First-principles data

According to PBE, Ba3ZrTi2O9 in Amm2 (-1% uniaxial strain along [100]) has a longest Zr bond length in the first coordination shell of 2.244 angstrom and an average lateral strain of 0.450 %.

At the rev-vdW-DF2 level, PdReTe4 in P-3m1 (at 1.5 GPa) shows a mean atomic volume of 25 Å³ per atom.

Experiment gives ScF3 (Pm-3m) at ambient pressure a volume of 16.15 Å³/atom (300 K, diffraction). At the PBEsol level, trigonal scandium fluoride in No. 164 (at 12 GPa) shows a mean atomic volume of 11 Å³ per atom.

At the LDA level, Ti2CoCu in P4/mmm (+0.5% biaxial strain in the (100) plane) (remark: doubtful) shows a total magnetic moment per atom of 0.0 μB per atom.

According to rigid-ion Morse (force field), tetragonal ordered Sr0.5Ca0.5TiO3 in No. 121 (+4.5% shear strain between [100] and [001]) has a strain energy of 8.824 meV/atom and a shearing stress of 5.473 GPa.

At the LDA level, orthorhombic ordered In0.75Ga0.25P in No. 38 (+1.5% biaxial strain in the (001) plane, other dimensions held) shows a hole effective mass mh* harmonically averaged over directions of 0.107 m_e, a strain energy of 5.362 meV/atom and an average in-plane normal stress (+ tensile, − compressive) of 2.314 GPa.

At the EAM (force field) level, trigonal Ti2Ta in No. 156 shows a Voigt–Reuss–Hill shear modulus of 42.42 GPa, a Young's modulus (Voigt–Reuss–Hill average) of 114.9 GPa, a C11 of 220.6 GPa, a C12 of 101.1 GPa, a C13 of 76.55 GPa and a C33 of 237.2 GPa.

At the PBE level, cubic HfNF in No. 216 (remark: doubtful) shows a hole effective mass mh* harmonically averaged over directions of 1.318 m_e.